Formula, Space group, Theory, Volume [Å³/atom], measured
YSc2N3, #164, PBEsol, 12, -
PbMg, #51, PBEsol, 25, -
Mg3TeSe2, #36, LDA, 28, -
vacancy-ordered double perovskite Cs2TeCl6, -, PBEsol, 32, volume 31.65 Å³/atom (diffraction)